First-principles data

## AuBiTe2 (P3m1)
GGA-PBEsol results
density of states within about 0.2 eV of the Fermi level: 0.292 states/eV per atom

## Cd2SeS (P-4m2, No. 115), +1% [100] uniaxial strain
GGA-PBEsol results
hole mass (harmonic mean over directions): 0.194 m_e
energy relative to the unstrained cell: 0.309 meV/atom
uniaxial stress, positive in tension: 0.464 GPa

## LaPb2NbO6 (Amm2)
HSE06@PBE results
theoretical smallest direct gap: 4.304 eV

## InAl2Sb3 (I-4m2, No. 119)
PBE0 results
theoretical band gap: 2.04 eV

## L10 ZnPd (P4/mmm)
r2SCAN meta-GGA results
volume: 14.0 Å³/atom
lab value: volume 14.06 Å³/atom (diffraction)

## 1T-HfSe2 (P-3m1, No. 164)
HSEsol results
theoretical smallest direct gap: 2.099 eV
lab value: smallest direct gap 2.02 eV (1T, reflectivity)

## MgH2O2, atomically thin sheet
GGA-PBEsol results
electron affinity: 1.13 eV

## FeSO4 (Cmcm), on the lattice of FeSeO4
HSE06 hybrid DFT results
theoretical band gap: 0.00 eV

## VWS2Se2 (P-6m2), on the lattice of TaWS2Se2
GGA-PBE results
density of states within about 0.2 eV of the Fermi level: 0.132 states/eV per atom
spin polarisation near the Fermi level: -31.20 %
largest spin moment on one atom: 1.276 μB

## MnZn4Se5 (R3m, No. 160)
LAK results
magnetic moment: 0.50 μB/atom

## BAlAs2 (P-4m2, No. 115)
GGA-PBE results
volume: 18.5 Å³/atom

## Ca2HfZrO6 (P4/mmm, No. 123)
HSE06@PBE results
theoretical smallest direct gap: 5.764 eV